Computed values

RbAsS₃ (Immm); HSE06; mean atomic volume: 31 Å3/atom
ZnAl2SnN4 (Pm); PET-OMAD-S (machine-learned potential); mean atomic volume: 12 Å3/atom
Cu₃Ir₂Mo₃ (R32); HSE06; mean atomic volume: 14 Å3/atom
PtNi₃Ca₈ (Pm), -0.8% uniaxial strain along [001]; GGA-PBEsol; mean atomic volume: 28 Å3/atom
neptunium monoarsenide (NpAs) (Fm3̄m); HISS; mean atomic volume: 25 Å3/atom; vs measured: volume = 24.67 Å³/atom (diffraction)
PdNbSi (Pnma); r²SCAN; mean atomic volume: 15 Å3/atom
AlNi₈ (I4/mmm); r²SCAN; mean atomic volume: 11 Å3/atom
Pt2Ni3In4 (P3m1); MACE-MPA-0 (machine-learned potential); mean atomic volume: 18 Å3/atom
Mo₄Hf₃N₇ (C2/m); HSE06; mean atomic volume: 11 Å3/atom
rock-salt cadmium monoxide, +1.5% uniaxial strain along [001]; PET-OMAD-S (machine-learned potential); mean atomic volume: 13 Å3/atom; vs measured: unstrained CdO (Fm-3m): volume = 12.95 Å³/atom (diffraction)
TlPd₂La₂ (P4/mbm), at 1.5 GPa; r²SCAN; mean atomic volume: 25 Å3/atom
ordered NiGe₀.₅Si₀.₅ (P2₁/m), -2% biaxial strain in the (001) plane; GGA-PBEsol; mean atomic volume: 12 Å3/atom